Simulation summary

[evGW0@r2SCAN] Cu3PSe4 (Pmn21), +3% uniaxial strain along [100], other dimensions held (remark: doubtful: the result may owe much to the strain of another method's geometry): calculated band gap = 0.6 eV; vs expt.: unstrained Cu3PSe4 (Pmn21): band gap 1.4 eV (powder, 295 K, diffuse reflectance)